Q: What does HSE06 give for SrMoO3 (space group Imma) (+0.75% uniaxial strain along [001]) (remark: doubtful)?
A: The computed band gap is 0.00 eV.

Task: estimate the vdW-DF3-opt1 result for Y2C3N6 (space group C2/m) (remark: doubtful).
Answer: hole mass (harmonic mean over directions) 1.495 m_e

Task: estimate the HSE06 result for ordered Mg₀.₂₅Cd₀.₂₅Zn₀.₅Te (space group I4̄m2, No. 119).
Answer: density of states within about 0.2 eV of the Fermi level 0.322 states/eV per atom

Q: What does rMGGAC give for 2H delafossite silver aluminate?
A: The mean electron mass is 0.53 electron masses.

In the lab, unstrained In2O3 (R-3c) shows a volume of 12.61 Å³/atom (diffraction).
Q: What does PBEsol give for corundum-type indium oxide (-4.5% uniaxial strain along [1-100])?
A: The volume is 12.6 Å³ per atom.

Task: estimate the HSE06 result for Fe₆GaCd (space group P4/mmm, No. 123) (on the lattice of Fe6GaIn) (remark: doubtful: it relaxed to a cell whose proportions differ from the given one's by over 8%).
Answer: net moment 2.19 μB per atom

Q: What does PBEsol give for CaCrIrGe2 (space group I-4m2)?
A: The volume is 17.6 Å³ per atom.

Q: What does AM05 give for In₄NAs₃ (space group P3m1, No. 156)?
A: The computed band gap is 0.00 eV.

Q: What does HSE06 give for AsIn₂AlO₆ (space group R3, No. 146)?
A: The computed band gap is 3.27 eV.

Q: What does PBEsol give for Nb2RuCu3 (space group P63/mmc)?
A: The volume is 13.8 Å³ per atom.

Task: estimate the LDA result for KSc₂NbO₆ (space group R3, No. 146).
Answer: energy of formation -3.34 eV per atom

Task: estimate the vdW-DF3-opt2 result for Rb₂CaMgAs₂ (space group P4̄m2, No. 115).
Answer: mean electron mass 0.15 electron masses

Q: What does BEEF-vdW give for Ta₄VCr₅ (space group P4/mmm, No. 123)?
A: The density of states within about 0.2 eV of the Fermi level is 1.040 states/eV per atom.

Task: estimate the HSE06 result for CaBiAsO6 (space group P312).
Answer: mean electron mass 0.45 electron masses

Task: estimate the PBEsol result for Mn₂Fe₃Pd₂ (space group I4mm, No. 107).
Answer: net moment 1.48 μB per atom

Task: estimate the PBEsol result for ZrGa₂F₈ (space group C2/m, No. 12).
Answer: volume 14.3 Å³ per atom